DFT results

Ga7AlAs7Sb [R3m] by PET-MAD-S 1.6+D3(BJ) (machine-learned potential) (remark: without LO-TO splitting) → highest optical phonon frequency at Γ 379 1/cm
trigonal ordered Cd0.5Hg0.5MnTe2 [P3m1, #156] by PET-OMat-S (machine-learned potential) (remark: not the ground state) → wavenumber of the lowest-lying optical phonon at the Brillouin zone centre (negative if imaginary) 22.00 1/cm
germanium [Pbam, orthorhombic] by GGA-PBEsol → wavenumber of the lowest-lying optical phonon at the Brillouin zone centre (negative if imaginary) 48.51 1/cm, average κ$_{L}$ at room temperature 18.50 W/mK, lattice thermal conductivity (κ$_{xx}$ + κ$_{yy}$ + κ$_{zz}$)/3 at room temperature with one isotope per element 19.61 W/mK [measured: Ge (Fd-3m): thermal conductivity = 0.58 W/(cm K) (300 K, intrinsic)]
TaAu$_{5}$ [C2/m, monoclinic] by GGA-PBEsol (remark: without LO-TO splitting) → highest optical phonon frequency at Γ 159 1/cm
w-boron nitride [P6$_{3}$mc, hexagonal], +2.4% uniaxial deformation along [11$\bar{2}$0] by GFN1-xTB (tight binding) → mean atomic volume 6 Å^3/atom [measured: unstrained BN (F-43m): volume = 5.91 Å³/atom (diffraction)]
CsCdInBr2Cl4 [C2] by r2SCAN meta-GGA → electron effective mass 0.70 m0
BaPbLu$_{4}$O$_{8}$ [Amm2, orthorhombic] by HSE06 hybrid DFT → maximum zone-centre vibrational frequency of the computational cell 577.8 1/cm
Hg$_{2}$Mg$_{3}$S$_{4}$Se [R3m, rhombohedral] by r2SCAN meta-GGA → mean atomic volume 25 Å^3/atom
Cd$_{4}$ZnSeTe$_{4}$ [I$\bar{4}$m2, tetragonal] by r2SCAN meta-GGA → mean atomic volume 33 Å^3/atom
CsVCl$_{6}$ [R$\bar{3}$, rhombohedral] by r2SCAN meta-GGA (remark: doubtful) → harmonic average of the effective mass of holes over crystal directions 2.525 m0
PdSi$_{2}$ [Fm$\bar{3}$m, cubic] by PET-OMat-S (machine-learned potential) → maximum zone-centre vibrational frequency of the computational cell 322.2 1/cm
KVBr6 [C2/m] by GGA-PBEsol → mean atomic volume 31 Å^3/atom
Lu3AuO6 [P-1] by HSE06 hybrid DFT → mean atomic volume 13 Å^3/atom
Al3P2As [P63mc], on the lattice of Ga3P2As by HSE06+BSE → refractive index at 589 nm including excitonic effects 3.144
Li$_{2}$CdGeS$_{2}$Se$_{2}$ [C2, monoclinic] by DFT-LDA → enthalpy of formation -0.8 eV per atom
CoNiCu [Imm2, orthorhombic] by GGA-PBEsol → enthalpy of formation 0.1 eV per atom
Ba$_{2}$Ag [R$\bar{3}$m, rhombohedral] by PET-OMAD-S (machine-learned potential) → wavenumber of the lowest-lying optical phonon at the Brillouin zone centre (negative if imaginary) 56.65 1/cm
FePb$_{3}$SeTe$_{3}$ [R3m, rhombohedral] by SevenNet-l3i5 (machine-learned potential) (remark: not the ground state) → K$_{0}$ 36 GPa
FrRb2Ag3As2 [R-3m], on the lattice of FrRb2Ag3Sb2 by rev-vdW-DF2 → computed direct gap E$_{g}$,dir 1.403 eV
ZnAlPSe [R3m, rhombohedral] by TPSS (remark: doubtful: it includes the strain energy of another functional's geometry) → enthalpy of formation -0.6 eV per atom
Mg2V2IBr7 [Cm] by PET-OMat-S+D3(BJ) (machine-learned potential) (remark: not the ground state) → enthalpy of formation -1.4 eV per atom
Ti$_{2}$PdAu [Fm$\bar{3}$m, cubic] by HSE06 hybrid DFT → mean atomic volume 16 Å^3/atom
NbCd$_{2}$ [P6/mmm, hexagonal] by MACE-MPA-0 (machine-learned potential) → wavenumber of the lowest-lying optical phonon at the Brillouin zone centre (negative if imaginary) 38.28 1/cm
PbZnSe$_{2}$ [Pmn2$_{1}$, orthorhombic] by GGA-PBEsol → K$_{0}$ 26 GPa
barium aluminum niobate [Fm$\bar{3}$m, cubic], uniaxial ε_[111] = +2.4%, ε$_{⊥}$ = 0 by r2SCAN meta-GGA → wavenumber of the lowest-lying optical phonon at the Brillouin zone centre (negative if imaginary) 127.6 1/cm, average electronic part of the relative permittivity 4.525, n$_{avg}$ (long-wavelength limit, mean over directions) 2.127, optical anisotropy Δn (n$_{e}$ − n$_{o}$) 0.009
rubidium iodide [P6$_{3}$/mmc, hexagonal] by GGA-PBEsol → polycrystalline shear modulus in the Voigt-Reuss-Hill approximation 4.86 GPa, polycrystalline Young's modulus (Hill) 12.69 GPa, energy relative to the rock-salt phase 19.57 meV per atom, Poisson's ratio (Hill) 0.307, longitudinal wave velocity of the polycrystalline aggregate 2.193 km/s [measured: RbI (Fm-3m): Young's modulus = 13 GPa (polycrystal, 298 K); RbI (NaCl structure, Fm-3m): longitudinal speed of sound = 2.231 km/s (polycrystal, derived from elastic constants and density, VRH average); RbI (rock salt, Fm-3m): shear modulus = 4.99 GPa (295 K, Hill average of measured single-crystal constants, ultrasonic pulse), Poisson's ratio = 0.303 (298 K, Hill average of measured single-crystal constants, ultrasonic pulse)]
TiVCo2Bi2 [P-4m2], on the lattice of TiVCo2Sb2 by GGA-PBEsol → computed band-gap energy 0.0 eV
TiNb3 [Fm-3m] by HSE06 hybrid DFT → density of electronic states g(E) within roughly 0.2 eV on either side of the Fermi level 1.384 states/eV per atom, average v$_{F}$ 5.494 10⁵ m/s
WPtCu [P4/nmm], +1% biaxial strain in the (110) plane by r2SCAN meta-GGA → a 2.749 angstrom, unit-cell edge length c 11.35 angstrom, volumetric mass density 17.14 g cm⁻³, average nearest-neighbour interatomic distance 2.628 angstrom, distance from tungsten to the closest atom in its first coordination shell 2.720 angstrom, maximum first-shell W–neighbour separation r$_{max}$ 2.941 angstrom
Ga$_{4}$AlAs$_{2}$Sb$_{3}$ [Cm, monoclinic] by HSE06 hybrid DFT → harmonic average of the effective mass of holes over crystal directions 0.130 m0
InGa$_{6}$P$_{7}$ [R3m, rhombohedral], biaxially strained by +2% in the (0001) plane, cell otherwise fixed by MACE-MPA-0 (machine-learned potential) (remark: without LO-TO splitting) → highest optical phonon frequency at Γ 351 1/cm
SnSi$_{2}$Ge$_{4}$C [Pm, monoclinic] by PET-MAD-S 1.6 (machine-learned potential) → polycrystalline shear modulus in the Voigt-Reuss-Hill approximation 48.57 GPa, polycrystalline Young's modulus (Hill) 120.8 GPa, maximum zone-centre vibrational frequency of the computational cell 620.2 1/cm, excess enthalpy over a mechanical mixture of Pm SnSi$_{6}$C and Pm SnGe$_{6}$C 28.42 meV per atom, Poisson's ratio (Hill) 0.244, Vickers hardness (empirical model) 7.334 GPa